Computed values

With HSE12, we obtain for hafnium oxide (Pmn21) a computed min. direct gap of 6.284 eV. Measurements on HfO2 (phase not stated) find a smallest direct gap of 5.9 eV.

With r2SCAN+rVV10, we obtain for the (001) surface of LaScO3 (P21/m) (19.2 Å film) a computed min. direct gap of 3.885 eV. Measurements on bulk LaScO3 (Pnma) find a band gap of 6.0 eV (onset of optical conductivity).